With PBEsol, we obtain for TlAgSe2 (I-4m2, tetragonal) a N(E) within ~0.2 eV of EF of 0.559 states/eV per atom and a mean Fermi speed of 5.633 10⁵ m/s.

Calculations on ordered Ta0.5Nb0.5C (R-3m, rhombohedral) with LDA yield a N(E) within ~0.2 eV of EF of 0.328 states/eV per atom and a mean Fermi speed of 7.584 10⁵ m/s.

Calculations on YCuCoP2 (I-4m2) (-1.5% uniaxial strain along [001]) with PBE yield a N(E) within ~0.2 eV of EF of 0.346 states/eV per atom, an E(ε) − E(0) of 1.593 meV per atom and a uniaxial stress (tension positive) of -2.332 GPa.

Calculations on ReSTe (P-6m2, hexagonal) (under 8 GPa pressure) with LDA yield a N(E) within ~0.2 eV of EF of 0.785 states/eV per atom and a largest atomic spin magnetic moment of 0.000 Bohr magnetons.

With PBEsol, we obtain for NiCoO2 (R-3m) (+2.25% biaxial strain in the (0001) plane) (remark: doubtful) a N(E) within ~0.2 eV of EF of 0.434 states/eV per atom and a mean Fermi speed of 2.349 10⁵ m/s.

With r²SCAN, we obtain for B2 LaIn a N(E) within ~0.2 eV of EF of 0.468 states/eV per atom, a mean Fermi speed of 4.165 10⁵ m/s, a VRH shear modulus G of 22.13 GPa, a Hill-averaged Young's modulus of 58.03 GPa, an elastic constant C11 of 63.12 GPa and an elastic constant C12 of 45.25 GPa.

Calculations on NbP (Fm-3m) with revPBE yield a N(E) within ~0.2 eV of EF of 0.763 states/eV per atom.

Calculations on antifluorite SnMg2 (Fm-3m, cubic) (under 2 GPa pressure) with LDA+SOC yield a N(E) within ~0.2 eV of EF of 0.092 states/eV per atom.

Calculations on Hf2ZrMoC4 (C2/m) with r²SCAN yield a N(E) within ~0.2 eV of EF of 0.342 states/eV per atom.

Calculations on SnAuCuAg (F-43m, cubic) with LDA yield a N(E) within ~0.2 eV of EF of 0.219 states/eV per atom and a mean Fermi speed of 11.30 10⁵ m/s.

Calculations on Ni3Mg4 (C2/m, monoclinic) ((001) biaxial strain, ε = -1.5%) with LDA yield a N(E) within ~0.2 eV of EF of 0.601 states/eV per atom.

With r²SCAN, we obtain for Sr2NbTiO6 (P4/mmm) (+4.5% biaxial strain in the (100) plane) a N(E) within ~0.2 eV of EF of 0.212 states/eV per atom.

Calculations on ordered TaAs0.5P0.5 (Imm2, orthorhombic) with RPBE yield a N(E) within ~0.2 eV of EF of 0.138 states/eV per atom.

Calculations on 4H-Cu (P6_3/mmc, hexagonal) with PBEsol yield a N(E) within ~0.2 eV of EF of 0.307 states/eV per atom and a mean Fermi speed of 9.797 10⁵ m/s.

With PBEsol, we obtain for CsHg4As3 (P4/mmm) (on the lattice of CsCd4As3) a N(E) within ~0.2 eV of EF of 0.230 states/eV per atom.

Calculations on BiHgO2 (P6_3/mmc, hexagonal) with BLYP yield a N(E) within ~0.2 eV of EF of 0.490 states/eV per atom.

Calculations on Nb2PbSrO6 (P4/mmm, tetragonal) with LAK yield a N(E) within ~0.2 eV of EF of 0.321 states/eV per atom.

Calculations on CoBC (P-6m2, hexagonal) (under 6 GPa pressure) with PBE yield a N(E) within ~0.2 eV of EF of 0.974 states/eV per atom, a mean Fermi speed of 2.011 10⁵ m/s, a degree of spin polarisation around EF of -85.53 % and a largest atomic spin magnetic moment of 1.530 Bohr magnetons.

Calculations on Ti4H5 (P-42m) (-3% biaxial strain in the (001) plane) with PBE yield a N(E) within ~0.2 eV of EF of 0.566 states/eV per atom, an E(ε) − E(0) of 6.947 meV per atom and an average of the two in-plane principal stresses (tension taken as positive) of -4.542 GPa.

With r2SCAN+rVV10, we obtain for GaBNP (P3m1, trigonal) (in the AlBNP lattice) a N(E) within ~0.2 eV of EF of 0.193 states/eV per atom.

With PBEsol, we obtain for TiPt2PdSi4 (Pm) (-4.5% biaxial strain in the (001) plane) a N(E) within ~0.2 eV of EF of 0.573 states/eV per atom.

Calculations on a sheet of HfZrSe2Te2 with PBE yield a N(E) within ~0.2 eV of EF of 0.160 states/eV per atom.

With PBE+U, we obtain for VFeLa2O6 (P4/mmm, tetragonal) a N(E) within ~0.2 eV of EF of 0.168 states/eV per atom, a degree of spin polarisation around EF of 50.57 % and a largest atomic spin magnetic moment of 4.364 Bohr magnetons.

Calculations on CrLaGe3 (P6_3/mmc, hexagonal) with PBE yield a N(E) within ~0.2 eV of EF of 0.384 states/eV per atom, a degree of spin polarisation around EF of -47.80 % and a largest atomic spin magnetic moment of 1.467 Bohr magnetons. Experiment gives it an ordered moment of 1.22 μB (for Cr, by neutron diffraction).